DFT results

Crystal, Symmetry, Functional, Cell volume per atom [Å3/atom], measured
Ni3Mg, #221, r2SCAN, 11.7, -
Au7Ag2Na3, #166, r2SCAN, 20.3, -
RhCoNb2B2, #11, r2SCAN, 11.6, -
CuCs2F6, #139, r2SCAN, 19.8, CuCs2F6 (Fm-3m): volume = 19.41 Å³/atom (diffraction)